Calculated properties

Ga$_{2}$AlB$_{5}$N$_{8}$ (space group Pm), neutral interstitial lithium (Li$_{\mathrm{i}}$), supercell size: 32 atoms by B3PW91 -> calculated largest gap near E$_{F}$ 2.662 eV, calculated highest occupied to lowest unoccupied eigenvalue gap 1.864 eV, net spin magnetic moment per cell 1 μB, max. atomic spin moment m$_{s}$ 0.092 μB
AgAlS$_{2}$ (space group P3m1), tantalum dopant on a silver site (TaAg), 1 of 9 replaced by r²SCAN+rVV10 -> calculated largest gap near E$_{F}$ 0.984 eV, calculated highest occupied to lowest unoccupied eigenvalue gap 0.000 eV; vs experiment: undoped AgAlS2 (chalcopyrite, I-42d): band gap 3.13 eV
MgCdZnO3 (space group P2/m), neutral O vacancy (next to 2 Cd and 4 Mg), 24-atom cell by DFT-LDA -> calculated largest gap near E$_{F}$ 1.163 eV, calculated highest occupied to lowest unoccupied eigenvalue gap 1.163 eV
CsAgPSe$_{3}$ (space group P2$_{1}$/c), antimony dopant on a phosphorus site (SbP), 1 of 4 replaced by r²SCANh -> calculated largest gap near E$_{F}$ 2.092 eV, calculated highest occupied to lowest unoccupied eigenvalue gap 2.092 eV; vs experiment: undoped CsAgPSe3 (P21/c): band gap 2.55 eV (powder, 295 K, diffuse reflectance)
Cu2PtC6N8H6 (space group P-3m1), Ag substituting for Cu, 1 in 6 by r²SCAN+D3(BJ) -> calculated largest gap near E$_{F}$ 2.463 eV, calculated highest occupied to lowest unoccupied eigenvalue gap 2.463 eV
Ga$_{2}$Al$_{5}$P$_{7}$ (space group R3m) by N12 -> calculated largest gap near E$_{F}$ 1.763 eV, calculated highest occupied to lowest unoccupied eigenvalue gap 1.763 eV
cubic SrTiO$_{3}$ (space group Pm$\bar{3}$m) by RS-DDH -> calculated largest gap near E$_{F}$ 3.534 eV, calculated highest occupied to lowest unoccupied eigenvalue gap 3.534 eV; vs experiment: band gap 3.2 eV (cubic perovskite)
Mg$_{2}$Cd$_{6}$S$_{3}$Se$_{5}$ (space group Cm) by PBE0-1/3 -> calculated largest gap near E$_{F}$ 3.214 eV, calculated highest occupied to lowest unoccupied eigenvalue gap 3.214 eV
Al3PAsSb (space group P1) by DFT (PBEsol) -> calculated largest gap near E$_{F}$ 0.605 eV, calculated highest occupied to lowest unoccupied eigenvalue gap 0.605 eV
BaSiP2O8 (space group C2/m), S substituting for O (4-fold site), 1 in 24 by DFT (PBEsol) -> calculated largest gap near E$_{F}$ 4.983 eV, calculated highest occupied to lowest unoccupied eigenvalue gap 4.983 eV
Li$_{2}$In$_{2}$STe$_{3}$ (space group C2), neutral tellurium vacancy defect (VTe) (site 2 of 2), supercell size: 32 atoms by DFT (r2SCAN) -> calculated largest gap near E$_{F}$ 1.509 eV, calculated highest occupied to lowest unoccupied eigenvalue gap 1.509 eV
β′-MoO$_{3}$ (space group P2$_{1}$/c) by GW (G₀W₀@r²SCAN) -> calculated largest gap near E$_{F}$ 2.529 eV, calculated highest occupied to lowest unoccupied eigenvalue gap 2.529 eV; vs experiment: MoO3 (Pnma): optical gap 3.0 eV (optical absorption)
Mg$_{8}$C$_{8}$GeN$_{15}$ (space group P1), dopant pair: middle by hybrid DFT (HSE06) -> calculated largest gap near E$_{F}$ 2.023 eV, calculated highest occupied to lowest unoccupied eigenvalue gap 2.023 eV
ZnAl$_{2}$O$_{4}$ spinel (space group Fd$\bar{3}$m), palladium dopant on an aluminum site (PdAl), 1 of 8 replaced by hybrid DFT (HSE06) -> calculated largest gap near E$_{F}$ 1.882 eV, calculated highest occupied to lowest unoccupied eigenvalue gap 1.882 eV, net spin magnetic moment per cell 1 μB, max. atomic spin moment m$_{s}$ 0.591 μB
Ca3BPO3 (space group P63/mmc) by DFT (r2SCAN) -> calculated largest gap near E$_{F}$ 2.982 eV, calculated highest occupied to lowest unoccupied eigenvalue gap 2.982 eV
RbSnBi (space group P6$_{3}$mc), gallium dopant on a tin site (GaSn), 1 of 8 replaced by r²SCAN0 -> calculated largest gap near E$_{F}$ 0.307 eV, calculated highest occupied to lowest unoccupied eigenvalue gap 0.307 eV, net spin magnetic moment per cell 1 μB, max. atomic spin moment m$_{s}$ 0.172 μB
Al$_{4}$ZrTiO$_{10}$ (space group Amm2), neutral oxygen vacancy defect (VO) (next to 2 Al and 2 Ti), supercell size: 48 atoms by hybrid DFT (HSE06) -> calculated largest gap near E$_{F}$ 2.874 eV, calculated highest occupied to lowest unoccupied eigenvalue gap 2.423 eV
Rb2KAs (space group P63/mmc), P substituting for As, 1 in 8 by SCAN+rVV10 -> calculated largest gap near E$_{F}$ 0.253 eV, calculated highest occupied to lowest unoccupied eigenvalue gap 0.253 eV
AgGaTe2 (space group I-42d), Al substituting for Ag, 1 in 8 by hybrid DFT (HSE06) -> calculated largest gap near E$_{F}$ 0.786 eV, calculated highest occupied to lowest unoccupied eigenvalue gap 0.000 eV; vs experiment: undoped AgGaTe2 (chalcopyrite, I-42d): band gap 1.32 eV (300 K)
rhombohedral LiNbO$_{3}$ (space group R3c), hydrogen dopant on a lithium site (HLi), 1 of 14 replaced by sX-LDA -> calculated largest gap near E$_{F}$ 4.750 eV, calculated highest occupied to lowest unoccupied eigenvalue gap 4.750 eV; vs experiment: undoped LiNbO3 (R3c): optical gap 3.8 eV (optical absorption)
Rb$_{2}$LiAlF$_{6}$ (space group P$\bar{3}$m1), indium dopant on an aluminum site (InAl), 1 of 6 replaced by DFT (PBEsol) -> calculated largest gap near E$_{F}$ 6.071 eV, calculated highest occupied to lowest unoccupied eigenvalue gap 6.071 eV
Ga$_{5}$AlAs$_{5}$Sb (space group Pm), neutral interstitial fluorine (F$_{\mathrm{i}}$), supercell size: 24 atoms by hybrid DFT (HSE06) -> calculated largest gap near E$_{F}$ 0.804 eV, calculated highest occupied to lowest unoccupied eigenvalue gap 0.000 eV
In$_{5}$Al$_{3}$P$_{7}$Sb (space group Pm) by r²SCANh -> calculated largest gap near E$_{F}$ 1.625 eV, calculated highest occupied to lowest unoccupied eigenvalue gap 1.625 eV
Ga$_{2}$Al$_{3}$P$_{3}$Sb$_{2}$ (space group Imm2) by DFT (r2SCAN) -> calculated largest gap near E$_{F}$ 1.155 eV, calculated highest occupied to lowest unoccupied eigenvalue gap 1.155 eV
21R-SiC by DSH -> calculated largest gap near E$_{F}$ 3.008 eV, calculated highest occupied to lowest unoccupied eigenvalue gap 3.008 eV; vs experiment: band gap 2.86 eV (21R, 4.2 K, indirect, exciton gap (exciton binding energy not added))
SbAsTe$_{3}$ (space group Pnma) by r²SCANh -> calculated largest gap near E$_{F}$ 0.786 eV, calculated highest occupied to lowest unoccupied eigenvalue gap 0.786 eV
SnGe$_{3}$Se$_{8}$ (space group C2), iodine dopant on a selenium site (ISe) (site 4 of 4), 1 of 24 replaced by hybrid DFT (HSE06) -> calculated largest gap near E$_{F}$ 1.398 eV, calculated highest occupied to lowest unoccupied eigenvalue gap 0.000 eV
InGa$_{6}$P$_{3}$As$_{4}$ (space group P1) by r²SCAN+D3(BJ) -> calculated largest gap near E$_{F}$ 1.279 eV, calculated highest occupied to lowest unoccupied eigenvalue gap 1.279 eV
KAsSeO$_{6}$ (space group P312) by DFT-LDA -> calculated largest gap near E$_{F}$ 2.855 eV, calculated highest occupied to lowest unoccupied eigenvalue gap 2.855 eV
cubic TiS2 (space group Fd-3m), Se substituting for S, 12.5% Se by HISS+SOC -> calculated largest gap near E$_{F}$ 0.513 eV, calculated highest occupied to lowest unoccupied eigenvalue gap 0.513 eV; vs experiment: undoped TiS2 (1T, P-3m1): band gap 0.17 eV
Hf$_{4}$TiSSe$_{9}$, neutral antisite titanium on the hafnium sublattice (TiHf) (site 2 of 4) in a sheet, supercell size: 30 atoms by DFT (PBEsol) -> calculated largest gap near E$_{F}$ 0.257 eV, calculated highest occupied to lowest unoccupied eigenvalue gap 0.257 eV
Ca4AsBiO (space group I4mm), F substituting for O, 1 in 5 by hybrid DFT (HSE06) -> calculated largest gap near E$_{F}$ 1.734 eV, calculated highest occupied to lowest unoccupied eigenvalue gap 0.000 eV